First-principles data

Within r²SCAN, Al6P5As in P3m1, no. 156 is found to have a cell parameter a of 3.893 Å, a unit-cell parameter c of 19.07 Å, a mass density of 2.598 g/cc, a mean nearest-neighbor separation of 2.374 Å, a minimum first-shell coordination distance d_min of As of 2.414 Å and a first-shell As bond distance (max.) of 2.451 Å.

Within GGA-PBEsol, NdTeF in Cmme is found to have a cell parameter a of 5.825 Å, a b-axis length of 5.840 Å, a unit-cell parameter c of 7.561 Å, a mass density of 7.511 g/cc and a mean nearest-neighbor separation of 2.747 Å.

Within GGA-PBEsol, FeNi3 in I4/mmm, no. 139 is found to have a cell parameter a of 3.485 Å, a unit-cell parameter c of 6.976 Å, a mass density of 9.089 g/cc, a mean nearest-neighbor separation of 2.464 Å and an average bond length from Fe to its 12 closest atoms of 2.465 Å.

Ga5FeSc in P4/mmm, no. 123 was studied in r²SCAN, where its cell parameter a equals 4.110 Å, its unit-cell parameter c equals 6.580 Å, its mass density equals 6.716 g/cc and its mean nearest-neighbor separation equals 2.550 Å.

As2Se5 (arsenic pentaselenide) in Fdd2, no. 43 was studied in GGA-PBEsol, where its cell parameter a equals 11.75 Å, its b-axis length equals 29.70 Å, its unit-cell parameter c equals 5.892 Å, its mass density equals 3.520 g/cc and its mean nearest-neighbor separation equals 2.380 Å. Measurements on As2Se5 (amorphous, glass) find a density of 4.53 g/cm³.

Within r²SCAN, rock-salt BaO in Fm-3m is found to have a cell parameter a of 5.544 Å, a mass density of 5.977 g/cc, a mean nearest-neighbor separation of 2.772 Å, a minimum first-shell coordination distance d_min of Ba of 2.772 Å and a first-shell Ba bond distance (max.) of 2.772 Å. As measured, it has a = 5.539 Å and a density of 5.992 g/cm³ (cubic, single crystal, 298 K).

AlSiCN in P3m1, no. 156 (-2.4% isotropic strain within the (0001) plane) was studied in r²SCAN, where its cell parameter a equals 3.017 Å, its unit-cell parameter c equals 5.064 Å, its mass density equals 3.374 g/cc, its mean nearest-neighbor separation equals 1.829 Å, its minimum first-shell coordination distance d_min of C equals 1.837 Å and its first-shell C bond distance (max.) equals 1.992 Å.

Within r²SCAN, Au3Nb2 in Fmmm, no. 69 is found to have a cell parameter a of 4.105 Å, a b-axis length of 4.106 Å, a unit-cell parameter c of 20.70 Å, a mass density of 14.79 g/cc, a mean nearest-neighbor separation of 2.881 Å and an average bond length from Nb to its 12 closest atoms of 2.898 Å.

MgHfZn in P4/nmm was studied in r²SCAN, where its cell parameter a equals 3.277 Å, its unit-cell parameter c equals 10.70 Å, its mass density equals 7.754 g/cc and its mean nearest-neighbor separation equals 2.827 Å.

SiGe3O8 in P-4, no. 81 (-2.4% isotropic strain within the (001) plane) was studied in HSE, where its cell parameter a equals 4.938 Å, its unit-cell parameter c equals 7.685 Å, its mass density equals 3.314 g/cc, its mean nearest-neighbor separation equals 1.688 Å, its minimum first-shell coordination distance d_min of Si equals 1.621 Å and its first-shell Si bond distance (max.) equals 1.621 Å.

Within HSE, Zn2HgMgSe4 in P-4m2, no. 115 is found to have a cell parameter a of 4.150 Å, a unit-cell parameter c of 11.82 Å, a mass density of 5.477 g/cc, a mean nearest-neighbor separation of 2.517 Å, a minimum first-shell coordination distance d_min of Mg of 2.569 Å and a first-shell Mg bond distance (max.) of 2.569 Å.

Within r²SCAN, Al2CaC2 in P-3m1, no. 164 (-3.6% isotropic strain within the (0001) plane) is found to have a cell parameter a of 3.336 Å, a unit-cell parameter c of 6.342 Å, a mass density of 3.207 g/cc, a mean nearest-neighbor separation of 2.119 Å, a minimum first-shell coordination distance d_min of Ca of 2.655 Å and a first-shell Ca bond distance (max.) of 3.007 Å.

Within r²SCAN, CoPdO2 delafossite (+1% [0001] uniaxial strain) is found to have a cell parameter a of 2.818 Å, a unit-cell parameter c of 17.93 Å, a mass density of 7.974 g/cc, a mean nearest-neighbor separation of 1.925 Å, a minimum first-shell coordination distance d_min of Pd of 2.016 Å and a first-shell Pd bond distance (max.) of 2.016 Å. Measurements on unstrained CoPdO2 (delafossite, R-3m) find a = 2.83, c = 17.743 Å.

IrSr2H5 in I4mm, no. 107 (+1.2% [001] uniaxial strain) was studied in HSE, where its cell parameter a equals 5.315 Å, its unit-cell parameter c equals 7.932 Å, its mass density equals 5.520 g/cc, its mean nearest-neighbor separation equals 1.935 Å, its minimum first-shell coordination distance d_min of Ir equals 1.680 Å and its first-shell Ir bond distance (max.) equals 1.757 Å. Measurements on unstrained IrSr2H5 (fluorite-type metal lattice, Fm-3m) find a density of 5.46 g/cm³.

Within r²SCAN, ScInAlN3 in P3m1 is found to have a cell parameter a of 3.129 Å, a unit-cell parameter c of 7.645 Å, a mass density of 5.860 g/cc, a mean nearest-neighbor separation of 2.178 Å, a minimum first-shell coordination distance d_min of Al of 2.112 Å and a first-shell Al bond distance (max.) of 2.131 Å.

Within r²SCAN, Fr3TeSe in P-6 is found to have a cell parameter a of 9.877 Å, a unit-cell parameter c of 6.084 Å, a mass density of 5.657 g/cc, a mean nearest-neighbor separation of 3.506 Å and a mean Se NN distance of 2.410 Å.

BiLi4K2Sb in Pmm2, no. 25 (-1.5% [001] uniaxial strain) was studied in HSE, where its cell parameter a equals 4.800 Å, its b-axis length equals 7.202 Å, its unit-cell parameter c equals 6.501 Å, its mass density equals 3.227 g/cc, its mean nearest-neighbor separation equals 2.965 Å and its minimum first-shell coordination distance d_min of K equals 3.465 Å.

LaAg5Ba2Se5S in Cm, no. 8 (-1% isotropic strain within the (010) plane) was studied in r²SCAN, where its cell parameter a equals 14.27 Å, its b-axis length equals 4.434 Å, its unit-cell parameter c equals 11.47 Å, its mass density equals 6.330 g/cc, its mean nearest-neighbor separation equals 2.728 Å and its minimum first-shell coordination distance d_min of Ba equals 3.276 Å.

chalcopyrite-type CuPN2 was studied in r²SCAN, where its cell parameter a equals 4.461 Å, its unit-cell parameter c equals 7.692 Å, its mass density equals 5.318 g/cc, its mean nearest-neighbor separation equals 1.760 Å, its minimum first-shell coordination distance d_min of Cu equals 2.095 Å and its first-shell Cu bond distance (max.) equals 2.095 Å. Experiment gives it a = 4.503, c = 7.616 Å (powder X-ray diffraction).

Within r²SCAN, PbSnGe3Si3 in Pm, no. 6 (-1% isotropic strain within the (001) plane) is found to have a cell parameter a of 5.814 Å, a b-axis length of 4.080 Å, a unit-cell parameter c of 8.287 Å, a mass density of 5.306 g/cc, a mean nearest-neighbor separation of 2.465 Å and a minimum first-shell coordination distance d_min of Pb of 2.650 Å.

Al3Cu2Y in P6/mmm, no. 191 was studied in r²SCAN, where its cell parameter a equals 5.311 Å, its unit-cell parameter c equals 4.033 Å, its mass density equals 5.004 g/cc, its mean nearest-neighbor separation equals 2.622 Å, its minimum first-shell coordination distance d_min of Cu equals 2.533 Å and its first-shell Cu bond distance (max.) equals 2.533 Å.

Within GGA-PBEsol, Cu3SrO4 in P4/mmm, no. 123 is found to have a cell parameter a of 5.445 Å, a unit-cell parameter c of 3.543 Å, a mass density of 5.411 g/cc, a mean nearest-neighbor separation of 1.998 Å and an average bond length from Cu to its 4 closest atoms of 1.917 Å. As measured, Cu3SrO4 (P4/mmm) has a = 5.42 Å (film, 30 nm, electron diffraction).

Within rVV10, PbSnSeTe in Pmc2_1, no. 26 is found to have a cell parameter a of 4.523 Å, a b-axis length of 4.561 Å, a unit-cell parameter c of 12.54 Å, a mass density of 6.837 g/cc and a mean nearest-neighbor separation of 2.905 Å.

SrSc2O4 (strontium scandate) in Cmcm, no. 63 was studied in r²SCAN, where its cell parameter a equals 3.179 Å, its b-axis length equals 10.45 Å, its unit-cell parameter c equals 10.60 Å, its mass density equals 4.557 g/cc, its mean nearest-neighbor separation equals 2.145 Å and its average bond length from Sc to its 6 closest atoms equals 2.150 Å. In the lab, SrSc2O4 (Pnma) shows a density of 4.59 g/cm³.